According to r2SCAN meta-GGA, a neutral missing N atom in Ca2TaN3 (C2/c, monoclinic) (N-rich limit) has a formation energy of 3.65 eV.

At the r2SCAN meta-GGA level, the (321) surface of Y4Si3 (I-43d) shows a surface energy of 1.33 J/m2.

At the r2SCAN meta-GGA level, Al7Ta16SbO48 (Fmmm, orthorhombic) shows a formation energy of -2.97 eV/atom.

According to r2SCAN meta-GGA, Zr12Si4CO32 (P1, triclinic) (spin-restricted) has a density of 5.47 g/cm³ and a cohesive energy of 7.13 eV/atom.

At the r2SCAN meta-GGA level, the (011) surface of CrFeAs4 (P2/m) shows an adsorption energy of whole NH3 in r2SCAN of -1.12 eV.

According to r2SCAN meta-GGA, the (112) surface plane of Pd6CuTe (C2/m, monoclinic) has a surface energy of 1.19 J/m2.

According to r2SCAN+D4, ScTe3 (Cmcm, orthorhombic) has a bulk modulus of 45 GPa.

At the r2SCAN+rVV10 level, La4Pt3Si (Pmm2, orthorhombic) shows a formation energy of -1.11 eV/atom.

According to BEEF-vdW, on RPBE's structures, the (10-12) surface plane of ScHf2N3 (P-3m1, trigonal) has an adsorption energy of H by BEEF-vdW of -0.44 eV.

According to the study of a defect (r2SCAN+rVV10, against HSE06's band edges), Zn at an interstitial site in ordered In0.75Al0.25As (P-43m, cubic) has a defect's formation energy in mid-gap, under the growth that favours it of 1.12 eV and an interstitial's formation energy in mid-gap, from its element of 1.12 eV.

At the r2SCAN+rVV10 level, fersmite (CaNb2O6) shows a magnetic moment of 0.00 μB/atom.

According to r2SCAN+rVV10, Nb5Te2 (I4/mmm, tetragonal) has a formation energy of -0.28 eV/atom.

According to r2SCAN+rVV10, the (001) surface plane of BaCa(CO3)2 (P2_1/m, monoclinic) has a surface energy of 0.71 J/m2.

At the r2SCAN meta-GGA level, Sr7GeTa32O88 (P312) shows a volume of 13.1 Å³/atom.

According to r2SCAN+D4, Au3F8 (P2_1/c, monoclinic) has a volume of 14.4 Å³/atom. Experimentally, it has a volume of 14.71 Å³/atom (diffraction).

According to r2SCAN meta-GGA, Mg2Al7 (C2/m, monoclinic) has a mean energy of a set of vacancies of 0.74 eV.

According to r2SCAN meta-GGA, the (001) surface plane of UFeGa5 (P4/mmm, tetragonal) has a work function of 4.07 eV.

According to r2SCAN meta-GGA, Ta36Al12BC11 (P2/m, monoclinic) (spin-restricted) has a formation energy of -0.51 eV/atom.

According to r2SCAN+rVV10, from the elastic constants, Sr2Hf3O8 (C2/m, monoclinic) has a longitudinal sound speed of a polycrystal of 5.16 km/s, a shear sound speed of a polycrystal of 2.68 km/s and a Debye temperature from the elastic constants of 357 K.

According to r2SCAN meta-GGA, SrV4O10 (P-1, triclinic) has a bulk modulus of 102 GPa.

According to r2SCAN+rVV10, YSc2O4 (Cmcm, orthorhombic) has a bulk modulus of 188 GPa.

According to r2SCAN+rVV10, hexagonal Sb2Te has a density of 6.46 g/cm³, an energy above competing phases of 6 meV/atom, a cohesive energy of 2.77 eV/atom and a states at Fermi level of 0.05 per eV per atom.

At the r2SCAN meta-GGA level, tangeite CaCuVO4(OH) shows a gain of a spin spiral over the lowest collinear order of 1.1 meV per magnetic atom, a twist of the spin spiral of 220 ° per nm, a period of the spin spiral of 16 Å and an angle from collinear of the spiral's nearest spins that turn of 63 °.

At the r2SCAN+rVV10 level, the (110) surface plane of Al2GeSe (I-42d, tetragonal) (atoms: as cut) shows a semilocal ionisation energy of 5.13 eV and a semilocal electron affinity of 3.66 eV.